Y6SiSe3S2 (C2/m)
functional: r²SCAN
remark: metallic, and in good metals electrons carry most of the heat
K/μ: 1.61
longitudinal wave speed c_L: 5.42 km s⁻¹
v_t: 3.16 km s⁻¹
mean acoustic wave velocity: 3.51 km s⁻¹
Θ_D: 365 K
minimum lattice thermal conductivity κ_min: 0.80 W/m-K

Sc5NCl8 (C2/m)
functional: r²SCAN
remark: metallic, and in good metals electrons carry most of the heat
K/μ: 1.40
longitudinal wave speed c_L: 4.95 km s⁻¹
v_t: 3.00 km s⁻¹
mean acoustic wave velocity: 3.31 km s⁻¹
Θ_D: 359 K
minimum lattice thermal conductivity κ_min: 0.81 W/m-K

BaNb5O8 (P4/m)
functional: r²SCAN
remark: metallic, and in good metals electrons carry most of the heat
K/μ: 2.02
longitudinal wave speed c_L: 6.80 km s⁻¹
v_t: 3.71 km s⁻¹
mean acoustic wave velocity: 4.14 km s⁻¹
Θ_D: 525 K
minimum lattice thermal conductivity κ_min: 1.4 W/m-K

Mg4MnSe5 (I-4)
functional: r2SCAN+rVV10
K/μ: 3.14
longitudinal wave speed c_L: 4.58 km s⁻¹
v_t: 2.17 km s⁻¹
mean acoustic wave velocity: 2.44 km s⁻¹
Θ_D: 245 K
minimum lattice thermal conductivity κ_min: 0.57 W/m-K

YCu3Rh4O12 (Im-3)
functional: r²SCAN
K/μ: 2.85
longitudinal wave speed c_L: 6.96 km s⁻¹
v_t: 3.40 km s⁻¹
mean acoustic wave velocity: 3.82 km s⁻¹
Θ_D: 526 K
minimum lattice thermal conductivity κ_min: 1.6 W/m-K

Sb2Se2S (R3m)
functional: r2SCAN+rVV10
K/μ: 1.68
longitudinal wave speed c_L: 3.44 km s⁻¹
v_t: 1.98 km s⁻¹
mean acoustic wave velocity: 2.20 km s⁻¹
Θ_D: 220 K
minimum lattice thermal conductivity κ_min: 0.47 W/m-K

CaCoRhSi2 (I-4m2)
functional: r²SCAN
remark: metallic, and in good metals electrons carry most of the heat
K/μ: 1.48
longitudinal wave speed c_L: 6.63 km s⁻¹
v_t: 3.95 km s⁻¹
mean acoustic wave velocity: 4.37 km s⁻¹
Θ_D: 520 K
minimum lattice thermal conductivity κ_min: 1.3 W/m-K

Ni9Al2Sb (P4/mmm)
functional: r²SCAN
remark: metallic, and in good metals electrons carry most of the heat
K/μ: 1.95
longitudinal wave speed c_L: 6.26 km s⁻¹
v_t: 3.46 km s⁻¹
mean acoustic wave velocity: 3.85 km s⁻¹
Θ_D: 508 K
minimum lattice thermal conductivity κ_min: 1.4 W/m-K

Mg7Ag2 (P-3m1)
functional: r²SCAN
remark: metallic, and in good metals electrons carry most of the heat
K/μ: 2.30
longitudinal wave speed c_L: 4.70 km s⁻¹
v_t: 2.46 km s⁻¹
mean acoustic wave velocity: 2.76 km s⁻¹
Θ_D: 301 K
minimum lattice thermal conductivity κ_min: 0.72 W/m-K

Sc6P2O (P21/c)
functional: r²SCAN
remark: metallic, and in good metals electrons carry most of the heat
K/μ: 1.52
longitudinal wave speed c_L: 7.08 km s⁻¹
v_t: 4.19 km s⁻¹
mean acoustic wave velocity: 4.64 km s⁻¹
Θ_D: 528 K
minimum lattice thermal conductivity κ_min: 1.3 W/m-K

La3Ir2PdSn3 (P-62m)
functional: r²SCAN
remark: metallic, and in good metals electrons carry most of the heat
K/μ: 2.28
longitudinal wave speed c_L: 4.04 km s⁻¹
v_t: 2.13 km s⁻¹
mean acoustic wave velocity: 2.38 km s⁻¹
Θ_D: 248 K
minimum lattice thermal conductivity κ_min: 0.57 W/m-K

Mg3Mn4O7 (Immm)
functional: r2SCAN+U
K/μ: 1.82
longitudinal wave speed c_L: 7.74 km s⁻¹
v_t: 4.36 km s⁻¹
mean acoustic wave velocity: 4.85 km s⁻¹
Θ_D: 664 K
minimum lattice thermal conductivity κ_min: 1.9 W/m-K

BaCuFeF7 (C2)
functional: r2SCAN+U
K/μ: 2.66
longitudinal wave speed c_L: 4.50 km s⁻¹
v_t: 2.25 km s⁻¹
mean acoustic wave velocity: 2.53 km s⁻¹
Θ_D: 319 K
minimum lattice thermal conductivity κ_min: 0.90 W/m-K

LaAu2InGe (P4/nmm)
functional: r²SCAN
remark: metallic, and in good metals electrons carry most of the heat
K/μ: 2.61
longitudinal wave speed c_L: 3.63 km s⁻¹
v_t: 1.83 km s⁻¹
mean acoustic wave velocity: 2.05 km s⁻¹
Θ_D: 216 K
minimum lattice thermal conductivity κ_min: 0.51 W/m-K

VAu (C2/m)
functional: r²SCAN
remark: metallic, and in good metals electrons carry most of the heat
K/μ: 3.27
longitudinal wave speed c_L: 3.82 km s⁻¹
v_t: 1.78 km s⁻¹
mean acoustic wave velocity: 2.00 km s⁻¹
Θ_D: 237 K
minimum lattice thermal conductivity κ_min: 0.65 W/m-K

Ba2VO2F5 (P-1)
functional: r²SCAN
K/μ: 2.65
longitudinal wave speed c_L: 3.90 km s⁻¹
v_t: 1.95 km s⁻¹
mean acoustic wave velocity: 2.19 km s⁻¹
Θ_D: 259 K
minimum lattice thermal conductivity κ_min: 0.68 W/m-K

Ti4MnRh3 (P4/mmm)
functional: r²SCAN
remark: metallic, and in good metals electrons carry most of the heat
K/μ: 3.24
longitudinal wave speed c_L: 5.99 km s⁻¹
v_t: 2.80 km s⁻¹
mean acoustic wave velocity: 3.15 km s⁻¹
Θ_D: 387 K
minimum lattice thermal conductivity κ_min: 1.1 W/m-K

Ti3VSe6 (R-3)
functional: r²SCAN
K/μ: 1.27
longitudinal wave speed c_L: 4.66 km s⁻¹
v_t: 2.89 km s⁻¹
mean acoustic wave velocity: 3.19 km s⁻¹
Θ_D: 346 K
minimum lattice thermal conductivity κ_min: 0.77 W/m-K

C4H10K2O12P4Zn2 (P-1)
functional: r2SCAN+rVV10
K/μ: 1.83
longitudinal wave speed c_L: 5.09 km s⁻¹
v_t: 2.86 km s⁻¹
mean acoustic wave velocity: 3.19 km s⁻¹
Θ_D: 427 K
minimum lattice thermal conductivity κ_min: 1.2 W/m-K

YScGa (P-62m)
functional: r²SCAN
remark: metallic, and in good metals electrons carry most of the heat
K/μ: 1.58
longitudinal wave speed c_L: 5.18 km s⁻¹
v_t: 3.03 km s⁻¹
mean acoustic wave velocity: 3.36 km s⁻¹
Θ_D: 347 K
minimum lattice thermal conductivity κ_min: 0.75 W/m-K

BaPr2Sc2O7 (P42/mnm)
functional: r²SCAN
K/μ: 1.95
longitudinal wave speed c_L: 6.41 km s⁻¹
v_t: 3.54 km s⁻¹
mean acoustic wave velocity: 3.94 km s⁻¹
Θ_D: 482 K
minimum lattice thermal conductivity κ_min: 1.3 W/m-K

ScHfSi2 (Amm2)
functional: r²SCAN
remark: metallic, and in good metals electrons carry most of the heat
K/μ: 1.53
longitudinal wave speed c_L: 6.09 km s⁻¹
v_t: 3.60 km s⁻¹
mean acoustic wave velocity: 3.99 km s⁻¹
Θ_D: 459 K
minimum lattice thermal conductivity κ_min: 1.1 W/m-K

Sr2NiIn2Sn4 (I4/mmm)
functional: r²SCAN
remark: metallic, and in good metals electrons carry most of the heat
K/μ: 3.25
longitudinal wave speed c_L: 3.31 km s⁻¹
v_t: 1.55 km s⁻¹
mean acoustic wave velocity: 1.74 km s⁻¹
Θ_D: 175 K
minimum lattice thermal conductivity κ_min: 0.40 W/m-K

La3Pt3Bi4 (I-43d)
functional: r2SCAN+rVV10
remark: metallic, and in good metals electrons carry most of the heat
K/μ: 3.23
longitudinal wave speed c_L: 3.20 km s⁻¹
v_t: 1.50 km s⁻¹
mean acoustic wave velocity: 1.69 km s⁻¹
Θ_D: 169 K
minimum lattice thermal conductivity κ_min: 0.39 W/m-K
measured: Debye temperature = 175 K (cubic I-43d, calorimetric, specific heat)

Rh4AuIn3 (P4/mmm)
functional: r²SCAN
remark: metallic, and in good metals electrons carry most of the heat
K/μ: 2.90
longitudinal wave speed c_L: 4.61 km s⁻¹
v_t: 2.24 km s⁻¹
mean acoustic wave velocity: 2.52 km s⁻¹
Θ_D: 296 K
minimum lattice thermal conductivity κ_min: 0.79 W/m-K

Dy2Ni12As7 (P-6)
functional: r²SCAN
remark: metallic, and in good metals electrons carry most of the heat
K/μ: 3.00
longitudinal wave speed c_L: 5.06 km s⁻¹
v_t: 2.43 km s⁻¹
mean acoustic wave velocity: 2.73 km s⁻¹
Θ_D: 341 K
minimum lattice thermal conductivity κ_min: 0.97 W/m-K

Sr8Bi5Te (I-4)
functional: r2SCAN+rVV10
remark: metallic, and in good metals electrons carry most of the heat
K/μ: 1.79
longitudinal wave speed c_L: 3.10 km s⁻¹
v_t: 1.75 km s⁻¹
mean acoustic wave velocity: 1.95 km s⁻¹
Θ_D: 175 K
minimum lattice thermal conductivity κ_min: 0.33 W/m-K

YPt4GaAl2 (R-3m)
functional: r²SCAN
remark: metallic, and in good metals electrons carry most of the heat
K/μ: 2.33
longitudinal wave speed c_L: 4.38 km s⁻¹
v_t: 2.29 km s⁻¹
mean acoustic wave velocity: 2.56 km s⁻¹
Θ_D: 297 K
minimum lattice thermal conductivity κ_min: 0.76 W/m-K

MgSnP2O7 (P21/c)
functional: r²SCAN
K/μ: 1.40
longitudinal wave speed c_L: 5.21 km s⁻¹
v_t: 3.15 km s⁻¹
mean acoustic wave velocity: 3.48 km s⁻¹
Θ_D: 440 K
minimum lattice thermal conductivity κ_min: 1.2 W/m-K

BaIrGa4 (Pmma)
functional: r²SCAN
remark: metallic, and in good metals electrons carry most of the heat
K/μ: 1.91
longitudinal wave speed c_L: 3.65 km s⁻¹
v_t: 2.03 km s⁻¹
mean acoustic wave velocity: 2.26 km s⁻¹
Θ_D: 243 K
minimum lattice thermal conductivity κ_min: 0.56 W/m-K

TbV4Fe8 (I4/mmm)
functional: r²SCAN
remark: metallic, and in good metals electrons carry most of the heat
K/μ: 1.89
longitudinal wave speed c_L: 5.48 km s⁻¹
v_t: 3.06 km s⁻¹
mean acoustic wave velocity: 3.40 km s⁻¹
Θ_D: 425 K
minimum lattice thermal conductivity κ_min: 1.1 W/m-K

ScMnNiP2 (I-4m2)
functional: r²SCAN
remark: metallic, and in good metals electrons carry most of the heat
K/μ: 2.14
longitudinal wave speed c_L: 6.34 km s⁻¹
v_t: 3.40 km s⁻¹
mean acoustic wave velocity: 3.80 km s⁻¹
Θ_D: 475 K
minimum lattice thermal conductivity κ_min: 1.3 W/m-K